Computed values

Calculations on InSb (Cmcm, no. 63) with PBE yield an electronic DOS in a window of about ±0.4 eV centered on the Fermi energy of 0.409 states/eV per atom, a GH of 17.86 GPa, a Young's modulus (Voigt–Reuss–Hill average) of 45.90 GPa, a total energy per atom referenced to the wurtzite (B4) structure of 105.9 meV atom⁻¹, a VRH Poisson's ratio of 0.285 and a longitudinal sound speed in the polycrystalline material of 2.979 km s⁻¹. Measurements on InSb (F-43m) find a shear modulus of 23 GPa (isotropic average), a Poisson's ratio of 0.298 (isotropic average of measured elastic constants) and a longitudinal speed of sound of 3.7 km/s. Measurements on InSb (zincblende, F-43m) find a Young's modulus of 61.9 GPa (isotropic polycrystal average).
Calculations on TaHf2C2Si (P3m1, no. 156) with rev-vdW-DF2 yield an electronic DOS in a window of about ±0.4 eV centered on the Fermi energy of 0.321 states/eV per atom.
With vdW-DF-C09, we obtain for Li2AgBi (Fm-3m, no. 225) an electronic DOS in a window of about ±0.4 eV centered on the Fermi energy of 0.229 states/eV per atom.
With r2SCAN, we obtain for Ti4PtNi3Si4 (Pm, no. 6) an electronic DOS in a window of about ±0.4 eV centered on the Fermi energy of 0.456 states/eV per atom.
Calculations on InB5As2Sb4 (P3m1, no. 156) with LAK yield an electronic DOS in a window of about ±0.4 eV centered on the Fermi energy of 0.080 states/eV per atom.
Calculations on MnFeNi2 (Pmmm) (+1.5% biaxial strain in the (010) plane) with PBEsol yield an electronic DOS in a window of about ±0.4 eV centered on the Fermi energy of 0.943 states/eV per atom, a max. atomic spin moment ms of 2.930 μB, an E_strained − E_unstrained of 3.453 meV atom⁻¹ and an average in-plane stress (tensile positive) of 3.357 GPa.
Calculations on CoNi3Si8 (C2/m) (+1% uniaxial strain along [010]) with PBE yield an electronic DOS in a window of about ±0.4 eV centered on the Fermi energy of 0.196 states/eV per atom.
With LDA, we obtain for TiTa3Co8 (P3m1, no. 156) (-0.75% uniaxial strain along [0001]) an electronic DOS in a window of about ±0.4 eV centered on the Fermi energy of 1.376 states/eV per atom, an E_strained − E_unstrained of 0.881 meV atom⁻¹ and an applied uniaxial stress (σ > 0 for tension) of -2.884 GPa.